Crystal & Symmetry & Method & Computed energy band gap [eV] & expt. \\
\hline
pyrargyrite Ag3SbS3 & R3c & r2SCAN+rVV10 & 0.83 & band gap 1.91 eV (single crystal, 300 K, optical absorption edge) \\
rhombohedral La$_{3}$SbSe$_{3}$ & R3c & HSEsol & 0.94 & - \\
triclinic Hg$_{3}$WO$_{6}$ (mercury tungsten oxide) & P$\bar{1}$ & r2SCAN+rVV10 & 0.89 & - \\
rhombohedral Lu$_{2}$Rh$_{17}$ intermetallic & R$\bar{3}$m & r2SCAN & 0.00 & - \\